Simulation summary

Calculations on chalcopyrite AgInS2 (I-42d) (-1.5% uniaxial strain along [110], other dimensions held) with DFT (r2SCAN) yield an electron band mass of 0.13 m0.

With G0W0+BSE, we obtain for monoclinic Au1 C1 N1 O1 (Pm, No. 6) a median of the optical transition energies of 4.724 eV.

Calculations on Mo2GaC MAX phase (P63/mmc) (+1.5% uniaxial strain along [11-20], other dimensions held) with DFT (r2SCAN) yield a D(E) averaged from about 0.2 eV below to about 0.2 eV above EF of 0.549 states/eV per atom, an E(ε) − E(0) of 2.551 meV per atom and a uniaxial tensile stress (negative in compression) of 4.283 GPa.

Calculations on cubic Ag3 Bi4 La3 (I4̄3d, No. 220) with EV93 yield a calculated energy gap of 0.5 eV.

Calculations on hexagonal ordered GaTe₀.₅Se₀.₅ (P6₃mc, No. 186) (-0.8% isotropic strain within the (0001) plane) with PET-OMat-S+D3(BJ) (machine-learned potential) (remark: without LO-TO splitting) yield a highest phonon wavenumber at q = 0 (without LO–TO splitting) of 289 cm⁻¹.

Calculations on rhombohedral Co1 Ir2 Mn4 (R3̄m, No. 166) (fixed Ti₄Ir₂Co cell) with DFT (PBEsol) yield a calculated energy gap of 0.0 eV.

With PET-OMat-S (machine-learned potential), we obtain for trigonal Al1 As2 In2 Sb1 (P3̄m1, No. 164) a formation energy of -0.1 eV per atom.

With SevenNet-0 (machine-learned potential), we obtain for rhombohedral Mg1 Pb1 S1 Se1 (R3m, No. 160) (R3m ordering, 25% unlike pairs) a Voigt–Reuss–Hill shear modulus of 23.90 GPa, a Hill-averaged Young's modulus of 63.04 GPa, a maximum zone-centre vibrational frequency of the computational cell of 288.6 cm⁻¹, an energy difference ΔE with respect to the R3̄m ordered configuration of -0.334 meV per atom, a Poisson's ratio (Hill) of 0.319 and a polycrystalline longitudinal sound velocity of 3.871 km/s.

With DFT (r2SCAN), we obtain for monoclinic Cd1 Li2 S2 Se2 Si1 (Cc, No. 9) (-1.5% isotropic strain within the (001) plane) an electron band mass of 0.25 m0.

With DFT (LDA), we obtain for thiourea (CH₄N₂S) (Pnma, No. 62) (4.5 GPa) a mean atomic volume of 8 Å3/atom. Experiment gives CH4N2S (Pnma) at ambient pressure a volume of 11.27 Å³/atom (diffraction).

Calculations on bcc Nb with DFT (LDA) (remark: doubtful) yield a Voigt–Reuss–Hill shear modulus of 22.88 GPa, a Poisson's ratio (Hill) of 0.443, a polycrystalline longitudinal sound velocity of 4.947 km/s, a speed of sound (shear waves, polycrystal) of 1.588 km/s and a Debye temperature from elastic constants of 209.3 K. In experiments on it, the shear modulus is 38 GPa (bcc), the Poisson's ratio is 0.397 (bcc, 298 K), the longitudinal speed of sound is 5068 m/s (293 K), the transverse speed of sound is 2090 m/s and the Debye temperature is 276 K (bcc).

With r2SCAN+rVV10, we obtain for tetragonal Ta1 V4 W4 (I4/mmm, No. 139) a D(E) averaged from about 0.2 eV below to about 0.2 eV above EF of 0.943 states/eV per atom.

Calculations on monoclinic Hf5 Ir1 (C2/m, No. 12) with HISS yield a mean atomic volume of 21 Å3/atom.

With DFT (PBEsol), we obtain for Ag2CuGa2 (C2/m) a crystal density of 9.116 g cm⁻³, a ⟨dNN⟩ of 2.702 angstrom, a lattice constant a of 8.741 angstrom, a unit-cell parameter b of 3.806 angstrom, a unit-cell parameter c of 6.248 angstrom and a cell angle beta (conventional cell) of 132.8 degrees.

With PBEsol+DMFT, we obtain for trigonal C1 Ga1 Ta1 Ti1 (P3̄m1, No. 164) a maximum dynamically screened moment of a d shell in the paramagnetic state of 0.054 μ_B, a highest instantaneous on-site magnetic moment of the d electrons of 1.554 μ_B and a quasiparticle mass enhancement factor m*/mb of 1.043.

With DFT (PBEsol), we obtain for tetragonal Al3 Ni1 Pt2 (P4̄m2, No. 115) a mean atomic volume of 16 Å3/atom.